Simulation summary

According to MACE-MPA-0 (machine-learned potential), Fe6Ge2P(10-10) surface (P-62m) (5.5 Å thick) has a surface energy of 1.73 J/m2.

According to PET-OMat-S (machine-learned potential), LiScPdGe (F-43m) has a volume of 15.6 Å³/atom.

As measured, undoped CaO (rocksalt, Fm-3m) has a band gap of 6.9 eV. At the HSE06 level, Re incorporated on the Ca sublattice (Re_Ca) in CaO (1/16 substitution) (remark: doubtful: the run may have ended in a false, metastable or unconverged electronic or spin state) shows a calculated widest gap near the Fermi level of 2.379 eV and a calculated gap between filled and empty levels of 0.263 eV.

According to HSE06, AuCuSeS3(001) surface (P21/m) (7.6 Å thick) has a calculated smallest direct gap of 1.858 eV.

According to vdW-DF-C09, the (110) surface of FePd3Cu (Cmcm) (7.6 Å film) has a work function of 4.63 eV.

According to HISS, Sc2RuCo(110) surface (P4/mmm) (11.1 Å thick) (remark: doubtful: it includes the strain energy of another functional's geometry) has a surface energy of 2.26 J/m2.

According to MS0, Ca2AgAuAs2(11-20) surface (P-6m2) (6.6 Å thick) (remark: doubtful: it includes the strain energy of another functional's geometry) has a surface energy of 0.93 J/m2.

At the mBEEF level, a neutral S vacancy (V_S) (3-fold site) in BaScAuS3 (Cmcm) (supercell size: 36 atoms, reference: pure elements) (remark: doubtful: it includes the strain energy of another functional's geometry) shows a formation energy of 1.42 eV.

According to r2SCAN, BaAgSi(11-20) surface (P63/mmc) (6.6 Å thick) has a work function of 2.93 eV.

At the PBEsol level, a neutral O vacancy in RaFeTeO6 (P312) (27-atom cell) (remark: doubtful: the cell isn't fully relaxed) shows a net spin moment of the cell of 8 μB and a largest spin moment on one atom of 2.660 μB.

According to HSE06, a neutral N interstitial in Ca3Cu4 (R-3) (28-atom cell) has a density of states within about 0.4 eV of the Fermi level of 0.350 states/eV per atom.

Measurements on undoped MgBi2O6 (P42/mnm) find an optical gap of 1.8 eV (diffuse reflectance). According to B1WC, Pb incorporated on the Bi sublattice (Pb_Bi) in trirutile MgBi2O6 (dopant: Pb, 25%) (remark: doubtful: a hybrid seldom loses a moment, so this one has probably kept a false state from its start) has a calculated widest gap near the Fermi level of 0.325 eV, a calculated gap between filled and empty levels of 0.000 eV, a net spin moment of the cell of 0.111 μB and a largest spin moment on one atom of 0.025 μB.

At the GAM level, P incorporated on the Se sublattice (P_Se) in ZrGaSe (P4/nmm) (1/8 substitution) shows a density of states within about 0.4 eV of the Fermi level of 0.461 states/eV per atom.

At the r2SCAN level, Ni incorporated on the Pd sublattice (Ni_Pd) (next to 4 Pd and 8 V) in V2Pd3 (I4/mmm) (1/15 substitution) shows a lattice constant a of 2.679 Å, a lattice constant c of 19.37 Å, a mean distance from the doped site to its 12 nearest neighbours of 2.647 Å and a change in volume per atom of -1.209 %.

At the r2SCAN level, ordered SnS0.2Se0.8(100) surface (C2/m) (6.0 Å thick) shows a mean distance to the nearest neighbour of 2.694 Å, a distance between the film's outermost nuclei of 4.905 Å and a shortest distance between two atoms of 2.463 Å.

According to r2SCAN, Li incorporated on the Mg sublattice (Li_Mg) (9-fold site) in Mg4La3Sc (P4/mmm) (dopant: Li, 12.5%) has a density of states within about 0.4 eV of the Fermi level of 1.039 states/eV per atom.

According to SevenNet-l3i5 (machine-learned potential), Ni2Co3Ru5 (Amm2) has a shear modulus (Hill average) of 80.88 GPa, a Young's modulus (Hill average) of 219.2 GPa, a highest zone-centre vibration of the computed cell of 299.3 cm⁻¹, an energy of mixing from NiRu4 and NiCo4 in the I4/mmm structure of 43.42 meV/atom, a Poisson's ratio (Hill average) of 0.355 and a longitudinal speed of sound in a polycrystal of 5.839 km/s.

At the LDA level, Ga2Al5N7(100) surface (C2/m) (9.1 Å thick) (remark: doubtful: the cells may differ in a second way, such as a distortion that only some of them made, so their differences needn't come from the stated change) shows an ionization potential of 5.28 eV.

According to mBEEF, HfTiMoNi(110) surface (F-43m) (6.6 Å thick) has a calculated band gap of 0.00 eV.

At the r2SCAN+D3(BJ)-ATM level, Sb incorporated on the Se sublattice (Sb_Se) (next to 2 Hf and 1 Ti) in Hf3TiS5Se3 (Cm) (1/9 substitution) (remark: doubtful) shows a substitution energy of 2.73 eV.

At the r2SCAN level, CsAuS2 (P4/mbm) shows a formation energy of -0.72 eV/atom.

According to MS0, a neutral In vacancy (V_In) in Cu2InAlO4 (C2/m) (supercell size: 32 atoms, reference: pure elements) (remark: doubtful: it includes the strain energy of another functional's geometry) has a formation energy of 4.03 eV.

According to PBEsol, Zr4Pd2BiSb5 (I-42m) has a calculated band gap of 0.00 eV.

According to r2SCAN, Sc3AuGa2 (P4/mmm) (remark: doubtful) has a density of states within about 0.2 eV of the Fermi level of 0.707 states/eV per atom.

At the PBEsol level, Cu2GeO3(010) surface (Cc) (15.9 Å thick) shows an ionization potential of 5.78 eV.

According to HSE12s, Se incorporated on the S sublattice (Se_S) (next to 4 Ni) in CoNi5S8 (F-43m) (dopant: Se, 6.25%) has a density of states within about 0.4 eV of the Fermi level of 0.355 states/eV per atom.

At the r2SCAN level, Sc3ZnAl3Si2(10-10) surface (P-62m) (11.6 Å thick) shows a work function of 3.34 eV.

At the DD-RSH-CAM level, P incorporated on the N sublattice (P_N) (3-fold site) in KH8N3 (C2221) (1/18 substitution) shows a calculated widest gap near the Fermi level of 5.315 eV and a calculated gap between filled and empty levels of 5.315 eV.

At the r2SCAN level, the (11-20) surface of LaRuSbO6 (P312) (10.5 Å film) shows a magnetic moment of 0.11 μB/atom.

Experiment gives CrPS4 (C2/m) an ordered moment of 2.8 μB (for Cr, give or take 0.1, at 3 K, by neutron diffraction, on a powder). According to r2SCAN+rVV10, CrPS4 (C2/m) has a largest spin moment on one atom of 2.991 μB.

At the r2SCAN level, SnSi11 (C222) shows a lattice constant a of 5.534 Å, a lattice constant b of 16.60 Å and a lattice constant c of 5.535 Å.

At the HSE06 level, a neutral S-on-Cu antisite (S_Cu) in Cu3PS4 (P-43m) (cell size N_atoms = 32) (remark: doubtful: the run may have ended in a false, metastable or unconverged electronic or spin state) shows a density of states within about 0.4 eV of the Fermi level of 0.154 states/eV per atom.